{"formula": "cesium niobium bromide CsNbBr3", "sg": "P6_3/mmc", "xc": "DFT-PBE", "V/N [Å³ per atom]": 33.7}
{"formula": "Be6Si3N8", "sg": "P-4m2", "xc": "DFT-PBE", "V/N [Å³ per atom]": 7.9}
{"formula": "potassium tetrafluoropalladate(II) (K2PdF4)", "sg": "C2/m", "xc": "DFT-r2SCAN", "V/N [Å³ per atom]": 17.2}
{"formula": "Hf2Se3S3", "sg": "Pm", "xc": "r2SCAN+rVV10", "V/N [Å³ per atom]": 21.8}
{"formula": "B2 HfCo", "sg": "Pm-3m", "case": "no spin", "xc": "DFT-r2SCAN", "V/N [Å³ per atom]": 15.3, "experiment": "HfCo (Pm-3m): volume 15.84 Å³/atom (diffraction)"}
{"formula": "YNi3CuAl", "sg": "P2/m", "xc": "DFT-r2SCAN", "V/N [Å³ per atom]": 14.1}
{"formula": "BaPb2TeO6", "sg": "C2/m", "xc": "r2SCANh", "V/N [Å³ per atom]": 16.3}
{"formula": "actinium phosphide (AcP)", "sg": "Fm-3m", "xc": "HSEsol", "V/N [Å³ per atom]": 30.5}
{"formula": "Na2AgBi intermetallic", "sg": "Cmcm", "xc": "r2SCAN+rVV10", "V/N [Å³ per atom]": 26.8}
{"formula": "niobium vanadium oxide NbV3O6", "sg": "R3", "xc": "r2SCAN+U", "V/N [Å³ per atom]": 10.7}
{"formula": "thorium titanium hydride ThTi2H6", "sg": "Imm2", "xc": "DFT-r2SCAN", "V/N [Å³ per atom]": 9.1}
{"formula": "chromium manganese phosphide CrMn3P4", "sg": "Pm", "xc": "DFT-r2SCAN", "V/N [Å³ per atom]": 13.6}
{"formula": "HgO2", "sg": "Pbca", "xc": "r2SCAN+rVV10", "V/N [Å³ per atom]": 14.5, "experiment": "volume 14.62 Å³/atom (diffraction)"}
{"formula": "rock-salt samarium bismuthide", "xc": "r2SCAN+rVV10", "V/N [Å³ per atom]": 32.7, "experiment": "volume 32.19 Å³/atom (diffraction)"}
{"formula": "boron trioxide (B2O3)", "sg": "P3_2", "xc": "DFT-HSE06", "V/N [Å³ per atom]": 7.3, "experiment": "B2O3 (P3121): volume 9.05 Å³/atom (diffraction)"}
{"formula": "LiAg2TaTe4", "sg": "I222", "xc": "r2SCAN+rVV10", "V/N [Å³ per atom]": 29.0}
{"formula": "rhodium palladium platinum silicide RhPd3Pt2Si3", "sg": "Amm2", "xc": "DFT-PBE", "V/N [Å³ per atom]": 14.6}
{"formula": "terbium nickel platinum germanide TbNiPtGe", "sg": "Pna2_1", "xc": "DFT-PBE", "V/N [Å³ per atom]": 17.6}
{"formula": "LiUSbO6", "sg": "R3", "xc": "DFT-r2SCAN", "V/N [Å³ per atom]": 12.7}
{"formula": "cesium nickel oxide Cs4NiO5", "sg": "P-1", "xc": "r2SCAN+U", "V/N [Å³ per atom]": 24.5}
{"formula": "copper palladium oxide CuPdO2", "sg": "Pmmm", "xc": "DFT-r2SCAN", "V/N [Å³ per atom]": 11.7}
{"formula": "rubidium cobalt vanadium chloride Rb2CoVCl6", "sg": "Pnnm", "xc": "DFT-r2SCAN", "V/N [Å³ per atom]": 25.2}
{"formula": "Cr4ZnSb4Te", "sg": "R3m", "xc": "DFT-r2SCAN", "V/N [Å³ per atom]": 22.5}
{"formula": "cesium thorium bromide Cs2ThBr6", "sg": "Fm-3m", "xc": "r2SCAN+rVV10", "V/N [Å³ per atom]": 38.1}
{"formula": "CsSn2Cl5", "sg": "I4/mcm", "xc": "DFT-r2SCAN", "V/N [Å³ per atom]": 31.7, "experiment": "volume 30.91 Å³/atom (diffraction)"}
{"formula": "Cs4Sb2S5", "sg": "C2", "xc": "DFT-r2SCAN", "V/N [Å³ per atom]": 39.9}
{"formula": "barium iron phosphide BaFe2P4", "sg": "I4/mmm", "xc": "DFT-r2SCAN", "V/N [Å³ per atom]": 17.8}
{"formula": "Sn4Ge2SbAs3", "sg": "P3m1", "xc": "DFT-r2SCAN", "V/N [Å³ per atom]": 29.5}
{"formula": "barium nickel arsenide BaNiAs", "sg": "P-6m2", "xc": "r2SCAN+rVV10", "V/N [Å³ per atom]": 23.6}
{"formula": "Li4NbS2Cl3", "sg": "P63/mmc", "xc": "r2SCAN+rVV10", "V/N [Å³ per atom]": 15.8}
{"formula": "lanthanum nickel technetium oxide La2NiTcO6", "sg": "P6_3/mmc", "xc": "r2SCAN+rVV10", "V/N [Å³ per atom]": 12.7}
{"formula": "nickel iron tantalum oxide Ni2FeTaO6", "sg": "R3", "xc": "r2SCAN+U", "V/N [Å³ per atom]": 10.5}